Calculated properties

| compound | space group | method | remark | result | lab value |
|---|---|---|---|---|---|
| Cu3Dy3Sb4 | I-43d | HSE06 | - | lattice thermal conductivity along a at 300 K by the Boltzmann equation in HSE06 2.12 W/(m K); lattice thermal conductivity along b at 300 K by the Boltzmann equation in HSE06 2.12 W/(m K); lattice thermal conductivity along c at 300 K by the Boltzmann equation in HSE06 2.12 W/(m K); free path beyond which half of the heat is carried at 300 K by the Boltzmann equation in HSE06 36.7 nm; mean lattice thermal conductivity with one isotope of each element at 300 K by the Boltzmann equation in HSE06 2.13 W/(m K); share of the heat-carrying phonons' scattering that is by four-phonon collisions at 300 K by the Boltzmann equation in HSE06 4.2 % | - |
| Sn2MgO5 | Cmcm | HSE06 | - | lattice thermal conductivity along a at 300 K by the Boltzmann equation in HSE06 11.02 W/(m K); lattice thermal conductivity along b at 300 K by the Boltzmann equation in HSE06 9.75 W/(m K); lattice thermal conductivity along c at 300 K by the Boltzmann equation in HSE06 12.27 W/(m K); free path beyond which half of the heat is carried at 300 K by the Boltzmann equation in HSE06 103.4 nm; mean lattice thermal conductivity with one isotope of each element at 300 K by the Boltzmann equation in HSE06 11.13 W/(m K); share of the heat-carrying phonons' scattering that is by four-phonon collisions at 300 K by the Boltzmann equation in HSE06 9.0 % | - |
| MgSnP2 | I-42d | HSE06 | - | lattice thermal conductivity along a at 300 K by the Boltzmann equation in HSE06 19.16 W/(m K); lattice thermal conductivity along b at 300 K by the Boltzmann equation in HSE06 19.16 W/(m K); lattice thermal conductivity along c at 300 K by the Boltzmann equation in HSE06 22.42 W/(m K); free path beyond which half of the heat is carried at 300 K by the Boltzmann equation in HSE06 267.8 nm; mean lattice thermal conductivity with one isotope of each element at 300 K by the Boltzmann equation in HSE06 21.48 W/(m K); share of the heat-carrying phonons' scattering that is by four-phonon collisions at 300 K by the Boltzmann equation in HSE06 7.5 % | - |
| HgBeTe2 | I-42d | HSE06 | - | lattice thermal conductivity along a at 300 K by the Boltzmann equation in HSE06 2.38 W/(m K); lattice thermal conductivity along b at 300 K by the Boltzmann equation in HSE06 2.38 W/(m K); lattice thermal conductivity along c at 300 K by the Boltzmann equation in HSE06 2.19 W/(m K); free path beyond which half of the heat is carried at 300 K by the Boltzmann equation in HSE06 160.2 nm; mean lattice thermal conductivity with one isotope of each element at 300 K by the Boltzmann equation in HSE06 2.33 W/(m K); share of the heat-carrying phonons' scattering that is by four-phonon collisions at 300 K by the Boltzmann equation in HSE06 19.0 % | - |
| monoclinic NbAlO4 | - | HSE06 | - | lattice thermal conductivity along a at 300 K by the Boltzmann equation in HSE06 15.08 W/(m K); lattice thermal conductivity along b at 300 K by the Boltzmann equation in HSE06 21.73 W/(m K); lattice thermal conductivity along c at 300 K by the Boltzmann equation in HSE06 15.25 W/(m K); free path beyond which half of the heat is carried at 300 K by the Boltzmann equation in HSE06 75.1 nm; mean lattice thermal conductivity with one isotope of each element at 300 K by the Boltzmann equation in HSE06 17.39 W/(m K); share of the heat-carrying phonons' scattering that is by four-phonon collisions at 300 K by the Boltzmann equation in HSE06 3.2 % | thermal conductivity = 2 W/(m K) (polycrystal, 90.6% dense, 298 K, laser flash with DSC heat capacity) |
| ZnBeGe2As4 | I-42m | HSE06 | k-mesh untested | lattice thermal conductivity along a at 300 K by the Boltzmann equation in HSE06 32.35 W/(m K); lattice thermal conductivity along b at 300 K by the Boltzmann equation in HSE06 32.35 W/(m K); lattice thermal conductivity along c at 300 K by the Boltzmann equation in HSE06 24.58 W/(m K); mean lattice thermal conductivity with one isotope of each element at 300 K by the Boltzmann equation in HSE06 31.34 W/(m K); lattice thermal conductivity in its best direction at 300 K by the Boltzmann equation in HSE06 32.35 W/(m K) | - |
| Al2CS | I-42d | HSE06 | - | lattice thermal conductivity along a at 300 K by the Boltzmann equation in HSE06 60.30 W/(m K); lattice thermal conductivity along b at 300 K by the Boltzmann equation in HSE06 60.30 W/(m K); lattice thermal conductivity along c at 300 K by the Boltzmann equation in HSE06 67.26 W/(m K); free path beyond which half of the heat is carried at 300 K by the Boltzmann equation in HSE06 125.9 nm; mean lattice thermal conductivity with one isotope of each element at 300 K by the Boltzmann equation in HSE06 63.70 W/(m K); share of the heat-carrying phonons' scattering that is by four-phonon collisions at 300 K by the Boltzmann equation in HSE06 5.2 % | - |
| SrI4 | P-1 | HSE06 | - | lattice thermal conductivity along a at 300 K by the Boltzmann equation in HSE06 0.39 W/(m K); lattice thermal conductivity along b at 300 K by the Boltzmann equation in HSE06 0.30 W/(m K); lattice thermal conductivity along c at 300 K by the Boltzmann equation in HSE06 0.25 W/(m K); free path beyond which half of the heat is carried at 300 K by the Boltzmann equation in HSE06 7.6 nm; mean lattice thermal conductivity with one isotope of each element at 300 K by the Boltzmann equation in HSE06 0.33 W/(m K); share of the heat-carrying phonons' scattering that is by four-phonon collisions at 300 K by the Boltzmann equation in HSE06 16.8 % | - |
| Bi2Si3O9 | P6_3/m | HSE06 | - | lattice thermal conductivity along a at 300 K by the Boltzmann equation in HSE06 2.79 W/(m K); lattice thermal conductivity along b at 300 K by the Boltzmann equation in HSE06 2.79 W/(m K); lattice thermal conductivity along c at 300 K by the Boltzmann equation in HSE06 2.38 W/(m K); free path beyond which half of the heat is carried at 300 K by the Boltzmann equation in HSE06 44.6 nm; mean lattice thermal conductivity with one isotope of each element at 300 K by the Boltzmann equation in HSE06 2.67 W/(m K); share of the heat-carrying phonons' scattering that is by four-phonon collisions at 300 K by the Boltzmann equation in HSE06 12.4 % | - |
| normal spinel Ga2MnO4 | - | HSE06 | without scattering by spins | lattice thermal conductivity along a at 300 K by the Boltzmann equation in HSE06 16.38 W/(m K); lattice thermal conductivity along b at 300 K by the Boltzmann equation in HSE06 16.38 W/(m K); lattice thermal conductivity along c at 300 K by the Boltzmann equation in HSE06 16.38 W/(m K); mean lattice thermal conductivity with one isotope of each element at 300 K by the Boltzmann equation in HSE06 16.48 W/(m K); lattice thermal conductivity in its best direction at 300 K by the Boltzmann equation in HSE06 16.38 W/(m K) | - |
| chalcopyrite BeSiAs2 | I-42d | HSE06 | - | lattice thermal conductivity along a at 300 K by the Boltzmann equation in HSE06 137.28 W/(m K); lattice thermal conductivity along b at 300 K by the Boltzmann equation in HSE06 137.28 W/(m K); lattice thermal conductivity along c at 300 K by the Boltzmann equation in HSE06 140.45 W/(m K); free path beyond which half of the heat is carried at 300 K by the Boltzmann equation in HSE06 437.2 nm; mean lattice thermal conductivity with one isotope of each element at 300 K by the Boltzmann equation in HSE06 139.75 W/(m K); share of the heat-carrying phonons' scattering that is by four-phonon collisions at 300 K by the Boltzmann equation in HSE06 14.5 % | - |
| β-Ca3N2 | - | HSE06 | - | lattice thermal conductivity along a at 300 K by the Boltzmann equation in HSE06 7.18 W/(m K); lattice thermal conductivity along b at 300 K by the Boltzmann equation in HSE06 7.18 W/(m K); lattice thermal conductivity along c at 300 K by the Boltzmann equation in HSE06 8.49 W/(m K); free path beyond which half of the heat is carried at 300 K by the Boltzmann equation in HSE06 32.9 nm; mean lattice thermal conductivity with one isotope of each element at 300 K by the Boltzmann equation in HSE06 7.70 W/(m K); share of the heat-carrying phonons' scattering that is by four-phonon collisions at 300 K by the Boltzmann equation in HSE06 3.5 % | - |
| Tl2TiO3 | Pnma | HSE06 | - | lattice thermal conductivity along a at 300 K by the Boltzmann equation in HSE06 0.73 W/(m K); lattice thermal conductivity along b at 300 K by the Boltzmann equation in HSE06 1.47 W/(m K); lattice thermal conductivity along c at 300 K by the Boltzmann equation in HSE06 0.77 W/(m K); free path beyond which half of the heat is carried at 300 K by the Boltzmann equation in HSE06 2.6 nm; mean lattice thermal conductivity with one isotope of each element at 300 K by the Boltzmann equation in HSE06 0.99 W/(m K); share of the heat-carrying phonons' scattering that is by four-phonon collisions at 300 K by the Boltzmann equation in HSE06 22.0 % | - |
| InZnAsTe | R3m | HSE06 | - | lattice thermal conductivity along a at 300 K by the Boltzmann equation in HSE06 13.29 W/(m K); lattice thermal conductivity along b at 300 K by the Boltzmann equation in HSE06 13.29 W/(m K); lattice thermal conductivity along c at 300 K by the Boltzmann equation in HSE06 10.90 W/(m K); free path beyond which half of the heat is carried at 300 K by the Boltzmann equation in HSE06 226.8 nm; mean lattice thermal conductivity with one isotope of each element at 300 K by the Boltzmann equation in HSE06 12.70 W/(m K); share of the heat-carrying phonons' scattering that is by four-phonon collisions at 300 K by the Boltzmann equation in HSE06 12.5 % | - |
| GeTe2O6 | P2_1/c | HSE06 | - | lattice thermal conductivity along a at 300 K by the Boltzmann equation in HSE06 10.66 W/(m K); lattice thermal conductivity along b at 300 K by the Boltzmann equation in HSE06 4.33 W/(m K); lattice thermal conductivity along c at 300 K by the Boltzmann equation in HSE06 7.03 W/(m K); free path beyond which half of the heat is carried at 300 K by the Boltzmann equation in HSE06 55.5 nm; mean lattice thermal conductivity with one isotope of each element at 300 K by the Boltzmann equation in HSE06 7.07 W/(m K); share of the heat-carrying phonons' scattering that is by four-phonon collisions at 300 K by the Boltzmann equation in HSE06 7.7 % | - |
| TbPr3O6 | R-3 | HSE06 | - | lattice thermal conductivity along a at 300 K by the Boltzmann equation in HSE06 9.34 W/(m K); lattice thermal conductivity along b at 300 K by the Boltzmann equation in HSE06 9.34 W/(m K); lattice thermal conductivity along c at 300 K by the Boltzmann equation in HSE06 8.44 W/(m K); free path beyond which half of the heat is carried at 300 K by the Boltzmann equation in HSE06 113.5 nm; mean lattice thermal conductivity with one isotope of each element at 300 K by the Boltzmann equation in HSE06 9.04 W/(m K); share of the heat-carrying phonons' scattering that is by four-phonon collisions at 300 K by the Boltzmann equation in HSE06 2.7 % | - |
| GaHg2CuS4 | I-4 | HSE06 | - | lattice thermal conductivity along a at 300 K by the Boltzmann equation in HSE06 1.49 W/(m K); lattice thermal conductivity along b at 300 K by the Boltzmann equation in HSE06 1.49 W/(m K); lattice thermal conductivity along c at 300 K by the Boltzmann equation in HSE06 1.32 W/(m K); free path beyond which half of the heat is carried at 300 K by the Boltzmann equation in HSE06 88.9 nm; mean lattice thermal conductivity with one isotope of each element at 300 K by the Boltzmann equation in HSE06 1.44 W/(m K); share of the heat-carrying phonons' scattering that is by four-phonon collisions at 300 K by the Boltzmann equation in HSE06 29.0 % | - |
| Ca4NaB3N6 | Im-3m | HSE06 | - | lattice thermal conductivity along a at 300 K by the Boltzmann equation in HSE06 2.53 W/(m K); lattice thermal conductivity along b at 300 K by the Boltzmann equation in HSE06 2.53 W/(m K); lattice thermal conductivity along c at 300 K by the Boltzmann equation in HSE06 2.53 W/(m K); free path beyond which half of the heat is carried at 300 K by the Boltzmann equation in HSE06 5.4 nm; mean lattice thermal conductivity with one isotope of each element at 300 K by the Boltzmann equation in HSE06 2.53 W/(m K); share of the heat-carrying phonons' scattering that is by four-phonon collisions at 300 K by the Boltzmann equation in HSE06 25.4 % | - |
| In2Ca2S5 | P-3m1 | HSE06+D3 | - | lattice thermal conductivity along a at 300 K by the Boltzmann equation in HSE06 11.10 W/(m K); lattice thermal conductivity along b at 300 K by the Boltzmann equation in HSE06 11.10 W/(m K); lattice thermal conductivity along c at 300 K by the Boltzmann equation in HSE06 2.18 W/(m K); share of the heat-carrying phonons' scattering that is by four-phonon collisions at 300 K by the Boltzmann equation in HSE06 12.1 %; lattice thermal conductivity in its best direction at 300 K by the Boltzmann equation in HSE06 11.10 W/(m K); free path beyond which half of the heat is carried at 300 K by the Boltzmann equation in HSE06 40.5 nm | - |
| CdGaSbS | R3m | HSE06 | - | lattice thermal conductivity along a at 300 K by the Boltzmann equation in HSE06 11.95 W/(m K); lattice thermal conductivity along b at 300 K by the Boltzmann equation in HSE06 11.95 W/(m K); lattice thermal conductivity along c at 300 K by the Boltzmann equation in HSE06 10.78 W/(m K); free path beyond which half of the heat is carried at 300 K by the Boltzmann equation in HSE06 156.7 nm; mean lattice thermal conductivity with one isotope of each element at 300 K by the Boltzmann equation in HSE06 11.79 W/(m K); share of the heat-carrying phonons' scattering that is by four-phonon collisions at 300 K by the Boltzmann equation in HSE06 15.1 % | - |
| antifluorite Mg2Si | - | HSE06 | - | lattice thermal conductivity along a at 300 K by the Boltzmann equation in HSE06 11.63 W/(m K); lattice thermal conductivity along b at 300 K by the Boltzmann equation in HSE06 11.63 W/(m K); lattice thermal conductivity along c at 300 K by the Boltzmann equation in HSE06 11.63 W/(m K); free path beyond which half of the heat is carried at 300 K by the Boltzmann equation in HSE06 26.4 nm; mean lattice thermal conductivity with one isotope of each element at 300 K by the Boltzmann equation in HSE06 12.48 W/(m K); share of the heat-carrying phonons' scattering that is by four-phonon collisions at 300 K by the Boltzmann equation in HSE06 7.9 % | thermal conductivity = 8.75 W/(m K) (300 K, total thermal conductivity), thermal conductivity = 7.9 W/(m K) (antifluorite, lattice part) |
| RuCa3NaO6 | R-3c | HSE06 | without scattering by spins | lattice thermal conductivity along a at 300 K by the Boltzmann equation in HSE06 4.00 W/(m K); lattice thermal conductivity along b at 300 K by the Boltzmann equation in HSE06 4.00 W/(m K); lattice thermal conductivity along c at 300 K by the Boltzmann equation in HSE06 4.99 W/(m K); mean lattice thermal conductivity with one isotope of each element at 300 K by the Boltzmann equation in HSE06 4.35 W/(m K); lattice thermal conductivity in its best direction at 300 K by the Boltzmann equation in HSE06 4.99 W/(m K) | - |
| phenacite-type Zn2GeO4 | - | HSE06 | - | lattice thermal conductivity along a at 300 K by the Boltzmann equation in HSE06 5.23 W/(m K); lattice thermal conductivity along b at 300 K by the Boltzmann equation in HSE06 5.23 W/(m K); lattice thermal conductivity along c at 300 K by the Boltzmann equation in HSE06 10.09 W/(m K); free path beyond which half of the heat is carried at 300 K by the Boltzmann equation in HSE06 65.8 nm; mean lattice thermal conductivity with one isotope of each element at 300 K by the Boltzmann equation in HSE06 6.95 W/(m K); share of the heat-carrying phonons' scattering that is by four-phonon collisions at 300 K by the Boltzmann equation in HSE06 9.5 % | - |
| Al2YN3 | Cmc2_1 | HSE06 | - | lattice thermal conductivity along a at 300 K by the Boltzmann equation in HSE06 16.09 W/(m K); lattice thermal conductivity along b at 300 K by the Boltzmann equation in HSE06 18.31 W/(m K); lattice thermal conductivity along c at 300 K by the Boltzmann equation in HSE06 21.97 W/(m K); free path beyond which half of the heat is carried at 300 K by the Boltzmann equation in HSE06 151.9 nm; mean lattice thermal conductivity with one isotope of each element at 300 K by the Boltzmann equation in HSE06 18.80 W/(m K); share of the heat-carrying phonons' scattering that is by four-phonon collisions at 300 K by the Boltzmann equation in HSE06 5.2 % | - |